Computed values

compound, space group, case, theory, remark, compression modulus [GPa], observed
CNNbTi, P3m1, -, PET-OMat-S (machine-learned potential), -, 239, -
AlBN2, Pm, +3.6% shear strain between [010] and [100], rev-vdW-DF2, -, 137, -
L12 ScAl3, Pm-3m, -, PET-OMAD-S (machine-learned potential), -, 83, "bulk modulus = 91.5 GPa (L12 ordered cubic, 298 K)"
HfNi2, Fd-3m, on the lattice of YNi2, DFT (LDA), -, 137, -
BGaInN3, Imm2, -, PET-OMat-S (machine-learned potential), -, 190, -
cubic perovskite BRh3Sc, -, -, PET-OMAD-S (machine-learned potential), -, 201, -
C15 Bi2K, -, -, DFT-PBEsol, -, 35, -
low cristobalite (O2Si), -, -, rigid-ion Morse (force field), -, 17, "bulk modulus = 16.4 GPa (α-cristobalite, 298 K, adiabatic, Voigt-Reuss-Hill average)"
KO2Sc, R-3m, -, BLYP, -, 96, -
CaTl3, Pm-3m, -, PET-OMAD-S (machine-learned potential), -, 37, -
Pd, Fm-3m, at 6 GPa, PET-OMAD-S (machine-learned potential), -, 223, "Pd (Fm-3m) at ambient pressure: bulk modulus = 180.8 GPa (298 K, isothermal)"
Si2TaZr, P4/mmm, -, MACE-MPA-0 (machine-learned potential), -, 130, -
MgO3Zn2, P3m1, +1.5% uniaxial strain along [0001], DFT-PBEsol, -, 133, -
CdHgSeTe, Pmm2, -, DFT-PBEsol, -, 46, -
CdHgSe2, R3m, -, DFT-PBEsol, -, 52, -
ScCu2, I4/mmm, -, DFT-PBEsol, -, 116, -
rock salt SSr, -, -, DFT (LDA), -, 58, bulk modulus = 58 GPa (powder)
zinc blende InP, F-43m, -, DFT-PBEsol, -, 67, bulk modulus = 72.47 GPa
AlSb, F-43m, -, DFT-PBE, -, 49, bulk modulus = 58 GPa (zincblende)
rock salt CsH, Fm-3m, -, DFT (LDA), -, 12, bulk modulus = 7.6 GPa (X-ray diffraction)
hexagonal La2O3, P-3m1, at 2 GPa, PET-OMAD-S (machine-learned potential), doubtful: it relaxed to a cell whose proportions differ from the given one's by over 8%, 109, "La2O3 (P-3m1): bulk modulus = 102 GPa (powder, high-pressure X-ray diffraction)"
β-La, -, -, DFT-PBE, -, 25, bulk modulus = 23.1 GPa (fcc)
Mo2SbP, P-6m2, -, DFT (r2SCAN), -, 185, -
HgSe2Zn, P3m1, -, DFT (LDA), -, 62, -